| Formula | Symmetry | Theory | ΔHf [eV/atom] | experiment |
|---|---|---|---|---|
| Ta2NbRu3Ni3Cu3 | P-1 | DFT (PBEsol) | -0.2 | - |
| FeGa | P6/mmm | DFT (r2SCAN) | -0.1 | - |
| PbZn3SSe3 | Cm | DFT (r2SCAN) | -0.7 | - |
| Cd6ZnSe7 | R3m | DFT (PBEsol) | -0.6 | - |
| ZrTeSe2S2 | P-1 | PET-MAD-S 1.6+D3(BJ) (machine-learned potential) | -0.9 | - |
| tetragonal SrTiO3 | I4/mcm | DFT (PBEsol) | -3.3 | SrTiO3 (Pm-3m): formation enthalpy = -1671 kJ/mol, or -3.463 eV/atom (298 K, Kubaschewski's thermochemical tables) |
| AgSnBi | F-43m | OFR2 | 0.1 | - |
| TiRhNiCu | Pmmm | RPA@r2SCAN | -0.5 | - |